When Rb2Se3 (Cmc21) is calculated with r2SCAN+rVV10, the volume is 33.1 Å³/atom. In experiments on it, the volume is 34.02 Å³/atom (diffraction).
We ran HSE06 on FLa₃Mo₄O₁₆ (P1̄, triclinic) and found that its volume is 15.6 Å³/atom.
When AgCoHf₄ (P4/mmm, tetragonal) is calculated with r²SCAN, the volume is 19.1 Å³/atom.
When Mg₁₆O₄₈SiSn₁₅ (R3, rhombohedral) is calculated with r2SCANh, the volume is 11.0 Å³/atom.
We ran r²SCAN on Ta2Au (P42/mnm) and found that its volume is 17.5 Å³/atom.
When Be₁₆Hg₁₆OTe₃₁ (C2, monoclinic) is calculated with HSEsol, the volume is 27.0 Å³/atom.
We ran HSE06+D3 on Ga₄Sb₂SnTe (P4̄2m, tetragonal) and found that its volume is 28.2 Å³/atom.
We ran HSE06 on B₄O₈Th (C2/c, monoclinic) and found that its volume is 8.6 Å³/atom.
When BSZr₂ (P6₃/mmc, hexagonal) is calculated with r2SCAN+rVV10, the volume is 16.4 Å³/atom.
When AuSr₄Zn₃ (P4/mmm, tetragonal) is calculated with r²SCAN, the volume is 28.8 Å³/atom.
When I₈PbTl₆ (Fm3̄m, cubic) is calculated with r2SCANh, the volume is 46.4 Å³/atom.
When GdMoO5 (P21/c) is calculated with r²SCAN, the volume is 14.9 Å³/atom.
We ran r²SCAN on Y3Co (Pnma) and found that its volume is 26.4 Å³/atom.
When PTi₃ (P4₂/n, tetragonal) is calculated with r²SCAN, the volume is 15.4 Å³/atom.
When TiMoPd6 (Pmm2) is calculated with r²SCAN, the volume is 14.8 Å³/atom.
When TiTa3N4 (Pm-3m) is calculated with r²SCAN, the volume is 10.4 Å³/atom.
When GaInTe₃ (Cc, monoclinic) is calculated with r²SCAN, the volume is 34.7 Å³/atom.
When orthorhombic LaScO3 (Pnma) is calculated with r²SCAN, the volume is 13.3 Å³/atom. Measurements on it find a volume of 13.31 Å³/atom (diffraction).
We ran HSE06 on In₄O₉Sc₂ (P3̄c1, trigonal) and found that its volume is 12.3 Å³/atom.
We ran r2SCANh on Al₄Ga₁₁LuP₁₆ (I4̄2m, tetragonal) and found that its volume is 20.8 Å³/atom.
We ran HSE06+D3 on DyO₄W (P2/c, monoclinic) and found that its volume is 11.8 Å³/atom.
When Cd₂FeI₆ (P3̄1m, trigonal) is calculated with r2SCAN+rVV10, the volume is 34.6 Å³/atom.
We ran r2SCAN+rVV10 on Cd₅Cl₆MgP₂ (P3̄m1, trigonal) and found that its volume is 24.9 Å³/atom.
When FNZr (R3̄m, rhombohedral) is calculated with r²SCAN, the volume is 11.8 Å³/atom.
We ran r²SCAN on Li24PtNb7O32 (R3m) and found that its volume is 9.2 Å³/atom.
We ran r²SCAN on AgIr₂La₆ (P3̄1m, trigonal) and found that its volume is 36.0 Å³/atom.
We ran HSE06 on ZrGe4O10 (P-1) and found that its volume is 9.9 Å³/atom.
We ran r²SCAN on ClN₃₆Y₃₀Zr₆ (P1, triclinic) (no spin) and found that its volume is 14.3 Å³/atom.
When CuHf₆N₄ (Cmcm, orthorhombic) is calculated with r²SCAN, the volume is 13.4 Å³/atom.
We ran r²SCAN on CoMn₃Sc₂ (Cmcm, orthorhombic) and found that its volume is 15.7 Å³/atom.
When Ca4Ni3(CN)2C (C2/m) is calculated with r²SCAN, the volume is 14.8 Å³/atom.
We ran r²SCAN on IrRh₃ (Pm3̄m, cubic) and found that its volume is 13.8 Å³/atom.